DFT results

Hf1 La1 N1 O2 (Imma) by PBEsol => energy relative to the Pmma structure -76.59 meV/atom
Se4 Sn1 Ta1, 2D form by PET-MAD-S 1.6 (machine-learned potential) => formation energy -0.6 eV/atom
orthorhombic copper diselenide, +0.8% biaxial strain in the (001) plane by PBEsol => volume 19 Å³/atom [measured: unstrained CuSe2 (Pnnm): volume 19.43 Å³/atom (diffraction)]
L10 iron palladium, spins ferromagnetic by PBEsol => formation energy 0.0 eV/atom
Pb3Se2Te (P-6m2) by PBEsol => formation energy -0.3 eV/atom
Ge2 Ni2 Sr1 (I4/mmm), +3% uniaxial strain along [001] by PBE => density of states within about 0.2 eV of the Fermi level 0.643 states/eV per atom, energy relative to the unstrained cell 2.816 meV/atom, uniaxial stress, positive in tension 1.606 GPa
CuGaSn (I4mm) by RPBE => density of states within about 0.2 eV of the Fermi level 0.389 states/eV per atom, mean Fermi velocity 11.52 10⁵ m/s
ordered Sn3P0.5As1.5 (R-3m) by r²SCAN+D3(BJ) => formation energy 0.3 eV/atom
one-dimensional long-period superstructure PdCu3 (P4/mmm) by PBEsol => lattice constant a 3.669 Å, lattice constant c 25.44 Å, density 10.08 g/cm³, mean distance to the nearest neighbour 2.580 Å, shortest distance from Cu to its first shell of neighbours 2.577 Å, longest distance from Cu to its first shell of neighbours 2.594 Å
calcium hafnium oxide (Pm-3m), on the lattice of CaTiO3 by PBE => mean distance to the nearest neighbour 2.104 Å, mean distance from the Hf site to its 6 nearest neighbours 1.943 Å
ordered Sn0.0625Ge0.1875Si0.75 (Cm), +2.4% biaxial strain in the (100) plane, other dimensions held by PBEsol (remark: doubtful: the gap is so narrow that the bands may be inverted) => hole mass (harmonic mean over directions) 0.181 m_e
ordered Ge0.25Si0.75 (Fmm2) by GFN1-xTB (tight binding) => volume 24 Å³/atom